Simulation summary

hybrid DFT (HSE06) predicts that a 2D sheet of SnPtS4 in P2/m (layer count 2) has an electron affinity of 4.61 eV.
PBE+D3(BJ) predicts that a 2D sheet of CaH4CdO4 in P2/m (layer count 3) has an electron affinity of 1.82 eV.
DFT (r2SCAN) gives a (001) slab of scheelite-type AgReO4 (thickness t = 11.6 Å) an electron affinity of 5.14 eV.
DFT (LDA) predicts that a 2D sheet of beta-ZrNCl (1-layer-thick film) has an electron affinity of 4.92 eV.
Experiment gives HfO2 (phase not stated) an electron affinity of 2.7 eV. HSE06@PBE predicts that a (010) slab of m-HfO2 (thickness t = 7.8 Å) has an electron affinity of 1.57 eV.
r2SCAN+D4 predicts that the (10-10) surface of Na2ThF6 in P-62m (10.4 Å film) has an electron affinity of 1.11 eV.
As measured, ZnS (zincblende, F-43m) has an electron affinity of 3.9 eV. DFT (r2SCAN) gives a (10-10) slab of 4H-ZnS (thickness t = 16.7 Å) an electron affinity of 3.79 eV.
Experiment gives SiO2 (amorphous) an electron affinity of 0.9 eV (298 K). HSE06@PBE gives the (110) surface of orthorhombic tridymite (SiO2) in C2221 (13.1 Å film) an electron affinity of 4.19 eV.
DFT (PBEsol) gives a (110)-oriented slab of BSb (thickness of about 8 Å, with substitution of the outermost Sb by N) an electron affinity of 5.44 eV.
PBE+D3(BJ) gives a 2D sheet of ordered BiSbSe1.5S0.5Te in Pm (layer count 2) (remark: doubtful) an electron affinity of 4.63 eV.
Experiment gives InSe (layered, R3m) an electron affinity of 4.45 eV (few layers). DFT (LDA) gives a 2D sheet of InSe in R3m (1-layer-thick film) an electron affinity of 4.46 eV.
DFT (r2SCAN) predicts that a (111) slab of alpha-Ge (16.4 Å layer with hydrogen surface passivation) has an electron affinity of 3.94 eV.
hybrid DFT (HSE06) gives a sheet of Sb2S3 an electron affinity of 4.45 eV.
DFT (LDA) gives a 2D sheet of α-PbO in P4/nmm (layer count 4) an electron affinity of 3.29 eV.
vdW-DF-cx predicts that a 2D sheet of Sn3S4Se2 in Cm (1-layer-thick film) (remark: doubtful) has an electron affinity of 5.31 eV.
HSE06@PBE predicts that a (001) slab of RbF in Fm-3m (thickness t = 13.7 Å) has an electron affinity of 0.62 eV.
PBE0@PBE gives a (110) slab of NaCl-type RbBr (thickness t = 12.4 Å) an electron affinity of 1.12 eV.
DFT (r2SCAN) gives a (11-20) slab of ordered Ga0.5Al0.5P0.5As0.5 in P3m1 (thickness t = 9.8 Å) an electron affinity of 3.83 eV.
DFT (PBEsol) gives a (010) slab of Ge2N2O in Cmc21 (thickness t = 5.8 Å) an electron affinity of 4.92 eV.
DFT (PBEsol) gives a sheet of BiSbIBr5 (remark: doubtful) an electron affinity of 4.22 eV.
DFT (PBE) predicts that the (11-20) surface of WSiC2 in R3m (6.2 Å film) has an electron affinity of 4.59 eV.
r2SCAN+rVV10 gives a 2D sheet of ordered As2S1.5Se1.5 (remark: doubtful) an electron affinity of 4.39 eV.
PBEsol+D3(BJ) predicts that the (11-20) surface of CdZnS2 in R3m (4.0 Å film) has an electron affinity of 3.77 eV.
PBEsol+D3 gives a 2D sheet of Ga3SeS2 in C2/m (1-layer-thick film) an electron affinity of 3.90 eV.